DFT results

We ran GGA-PBEsol on xenotime-type gadolinium arsenate and found that its largest local spin magnetic moment μ_spin is 6.883 μB.

We ran HSE on Pd₂ErYAs₂P₂ (space group P4mm, #99) (1 + 1 superlattice) and found that its largest local spin magnetic moment μ_spin is 2.979 μB.

When Gd₂RbKSe₂S₂ (space group P2/m, #10) (1 + 1 superlattice) is calculated with MGGAC, the largest local spin magnetic moment μ_spin is 6.812 μB.

We ran r2SCAN+SOC on MnS₂ (manganese disulfide) (space group P3̄m1, #164) and found that its largest local spin magnetic moment μ_spin is 3.162 μB and its highest atom-resolved orbital moment mL in absolute value is 0.001 μB. As measured, MnS2 (Pa-3) has an ordered moment of 5 μB (for Mn, 4.2 K).

We ran HSEsol on Eu₂HFCl₂ (space group P2₁/m, #11) (2 + 2 superlattice) and found that its largest local spin magnetic moment μ_spin is 6.730 μB.

We ran r²SCAN on HoOH (space group F4̄3m, #216) and found that its largest local spin magnetic moment μ_spin is 3.897 μB, its ν (Hill average) is 0.257, its longitudinal wave velocity of the polycrystalline aggregate is 5.391 km/s, its transverse elastic wave velocity in the polycrystal is 3.082 km/s and its Debye temperature from elastic constants is 444.2 K.

When MnCuNaSe₂ (space group P3m1, #156) is calculated with vdW-DF-C09, the largest local spin magnetic moment μ_spin is 4.380 μB.

We ran r2SCAN+SOC on Mg₄CdZnTi₂ (space group P4/mmm, #123) (1 + 1 superlattice) (remark: not the ground state) and found that its largest local spin magnetic moment μ_spin is 1.162 μB and its highest atom-resolved orbital moment mL in absolute value is 0.031 μB.

We ran HSE on CdNiSn2N4 (space group P2221) (2 + 2 superlattice) and found that its largest local spin magnetic moment μ_spin is 1.677 μB.

When GaAlNi₂Pd₂Pt₂ (space group Pmmm, #47) (2 + 2 superlattice) is calculated with HISS, the largest local spin magnetic moment μ_spin is 0.936 μB.

We ran LDA on Ti2AgAu (space group P2/m) (4 + 4 superlattice) (remark: doubtful: the result may owe much to the strain of another method's geometry) and found that its largest local spin magnetic moment μ_spin is 0.697 μB.

We ran HSE on LaFeO₃ (lanthanum ferrite) (space group Pm3̄m, #221) and found that its largest local spin magnetic moment μ_spin is 4.251 μB. In experiments on LaFeO3 (Pnma), the ordered moment is 4.6 μB (for Fe).

We ran HSE on USTe (space group P4/nmm) and found that its largest local spin magnetic moment μ_spin is 2.050 μB.

When EuLiTeH (space group P4/nmm) is calculated with mBEEF, the largest local spin magnetic moment μ_spin is 6.742 μB.

We ran PBE0 on TbNaSe₂ (space group R3̄m, #166) and found that its largest local spin magnetic moment μ_spin is 5.904 μB.

We ran HSE on AgCuCe₂O₂S₂ (space group P4̄m2, #115) (1 + 1 superlattice) and found that its largest local spin magnetic moment μ_spin is 0.954 μB.

When B19 TiAu (space group Pmma) is calculated with AM05 (remark: doubtful: the result may owe much to the strain of another method's geometry), the largest local spin magnetic moment μ_spin is 0.422 μB. Measurements on it find an ordered moment of 0.15 μB (for Ti, at 2 K, by neutron diffraction, on a polycrystal).

We ran HSE on vanadium dioxide(R) and found that its largest local spin magnetic moment μ_spin is 0.893 μB.

When FeMn₃Nb₂Ta₂ (space group Pmm2, #25) (4 + 4 superlattice) is calculated with GGA-PBEsol (remark: doubtful: differences from other cells or methods may come from unequal k-meshes, smearings or other settings), the largest local spin magnetic moment μ_spin is 0.908 μB.

We ran HSE on GdInO₃ (gadolinium indate) (space group P3m1, #156) (1 + 1 superlattice) and found that its largest local spin magnetic moment μ_spin is 6.840 μB.

When InSmTe₂ (space group R3̄m, #166) is calculated with HSE, the largest local spin magnetic moment μ_spin is 5.575 μB.

We ran r²SCAN on Am₂O₂BrCl (space group P4mm, #99) (1 + 1 superlattice) and found that its largest local spin magnetic moment μ_spin is 6.026 μB.

We ran LDA on PtMnSe₄ (space group C2/m, #12) and found that its largest local spin magnetic moment μ_spin is 2.403 μB.

When Ce2Au2SiGe (space group P3m1) (1 + 1 superlattice) is calculated with r²SCAN, the largest local spin magnetic moment μ_spin is 0.729 μB.